First-principles data

Nb2O10Ra5 (C2, no. 5)
functional: r2SCAN
net magnetic moment μ: 0.0 μ_B/atom

double perovskite Ba2ErO6Sb
functional: r2SCAN
volume per atom: 15 Å³ per atom
experiment: volume 14.80 Å³/atom (diffraction)

LaBSe3 (Pna21)
functional: r2SCAN+rVV10
D_calc: 5.38 g/cm³
decomposition energy (negative if stable): 6 meV atom⁻¹
atomisation energy per atom: 5.00 eV/atom

Ba2Cu7S6 (Amm2, no. 38), element: Cu, temperature: 600, vacancies: 0
functional: PET-MAD, by classical dynamics
Arrhenius activation energy of Cu diffusivity in the defect-free lattice from MD with a universal interatomic potential: 0.27 eV

(110) O5STi surface (C2/c, no. 15)
functional: r2SCAN+rVV10
surface energy per unit area: 0.6 J/m^2

BaTlGeH (P3m1), (0001) surface
functional: r2SCAN+rVV10
surface energy per unit area: 0.6 J/m^2

H/Si5/H stack (1.5% tensile strain, 2.4e13 holes/cm²)
functional: our DFT code (LDA, charged gate)
Stark contribution to the band-gap shift: -47 meV
V_G: -2.32 V
capacitance-equivalent oxide thickness: 1.73 nm

GaAs, doped with 10^18.06 cm⁻³ Zn, grown at 800 °C with anion share 0.15
functional: HSE (33% exact exchange) defect energies in mass action
log10 of the hole concentration in cm⁻³: 17.98
solid solubility as log10(atoms/cm³): 19.42
supersaturation of the dopant: -0.590 eV

(001) GaTh surface (I41/amd, no. 141)
functional: PBE
surface energy per unit area: 0.9 J/m^2

SnS, doped with 10^18.5 cm⁻³ Tl, grown at 300 °C with anion share 1 and 10^−2 bar of hydrogen, annealed at 250 °C
functional: our DFT code (r2SCAN)
remark: hydrogen from H2 or its compound with the anion, whichever gives it the lower chemical potential; in holes, at the solubility limit
log₁₀ of the upper limit on doping in cm⁻³: 19.92

silicon–germanium containing 5% germanium and 10^18.1 gallium atoms/cm³, annealed at 300 °C following growth at 650 °C in a hydrogen ambient of 10^−1 bar
functional: VASP (PBEsol)
log10 of the hole concentration in cm⁻³: 18.01

C4Hg3Nb2Ta6 (P-3m1, no. 164)
functional: r2SCAN
heat of formation: -0.5 eV/atom